{"formula": "In4Ga2P5As", "sg": "#6", "case": "+2% biaxial strain in the (100) plane", "xc": "PBE", "volume per atom [Å3/atom]": 25}
{"formula": "NbTi2Si2Ge", "sg": "#10", "xc": "r2SCAN", "near-Fermi-level density of states (DOS, window half-width ≈ 0.2 eV) [states/eV per atom]": 0.458}
{"formula": "Cr2ZrTiN4", "sg": "#25", "case": "+1% uniaxial strain along [010]", "xc": "MACE-MPA-0 (machine-learned potential)", "volume per atom [Å3/atom]": 10}
{"formula": "Rb2MnSe2", "sg": "#72", "xc": "PBEsol", "total magnetic moment per atom [μ_B/atom]": 1.0}
{"formula": "delta-WN", "xc": "PBEsol", "density [g cm⁻³]": 16.26, "average distance from each atom to its closest neighbor [Å]": 2.185, "lattice parameter a [Å]": 2.847, "lattice parameter c [Å]": 2.878, "average nearest-neighbor distance at the 6-coordinate W site [Å]": 2.185, "experimental value": "density = 15940 kg/m³ (hexagonal), a = 2.899, c = 2.832 Å (MoC type, hexagonal)"}
{"formula": "ReMoO6", "sg": "#128", "xc": "r2SCAN+rVV10", "remark": "doubtful: the cells may differ in a second way, such as a distortion that only some of them made, so their differences needn't come from the stated change", "formation enthalpy [eV/atom]": -1.9}
{"formula": "LuAgSe2", "sg": "#19", "xc": "LDA", "remark": "doubtful: it includes the strain energy of another functional's geometry", "formation enthalpy [eV/atom]": -1.1}
{"formula": "CrGaO3", "sg": "R32", "case": "+1.5% biaxial strain in the (0001) plane", "xc": "PBEsol", "largest local magnetic moment (spin contribution) [μB]": 2.649, "ΔE vs. the undeformed cell [meV per atom]": 4.892, "mean in-plane stress σ∥ (positive = tensile) [GPa]": 5.664}
{"formula": "hcp Pd", "sg": "P63/mmc", "xc": "PBEsol", "remark": "doubtful", "mean Fermi velocity ⟨vF⟩ [10⁵ m/s]": 2.334}
{"formula": "cubic SrTiO3", "sg": "Pm-3m", "xc": "PET-MAD-S 1.6 (machine-learned potential)", "longitudinal sound velocity vl (polycrystalline) [km s⁻¹]": 8.028, "aggregate shear-wave velocity VS [km s⁻¹]": 4.742, "θD from elastic constants [K]": 684.8, "experimental value": "longitudinal speed of sound = 8.03 km/s (perovskite structure, polycrystal), transverse speed of sound = 4.778 km/s (perovskite, 298 K, Hill average of single-crystal elastic constants, ultrasonic pulse), Debye temperature = 490 K"}
{"formula": "CsRbGe2Cl6", "sg": "Pm", "xc": "PBEsol", "shortest Ge–neighbor distance in the first coordination shell [Å]": 2.328, "longest center-to-vertex distance in the Ge coordination polyhedron [Å]": 2.339}
{"formula": "SnGeO2", "sg": "#31", "xc": "r2SCAN+rVV10", "calculated Eg (direct) [eV]": 2.450}
{"formula": "CoPd", "sg": "#187", "xc": "LDA", "total magnetic moment per atom [μ_B/atom]": 1.1, "experimental value": "CoPd (alloy, Fm-3m): saturation moment per atom = 1.165 μB (magnetic induction)"}
{"formula": "AlGa3O6", "sg": "#146", "case": "+1.5% biaxial strain in the (0001) plane", "xc": "LDA", "me* [m0]": 0.27}
{"formula": "TiN", "xc": "r2SCAN", "volume per atom [Å3/atom]": 10, "experimental value": "volume = 9.49 Å³/atom (diffraction)"}
{"formula": "Nb3WMo3", "sg": "#160", "case": "+1% biaxial strain in the (0001) plane", "xc": "PBEsol", "near-Fermi-level density of states (DOS, window half-width ≈ 0.2 eV) [states/eV per atom]": 0.819, "ΔE vs. the undeformed cell [meV per atom]": 3.030, "mean in-plane stress σ∥ (positive = tensile) [GPa]": 3.171}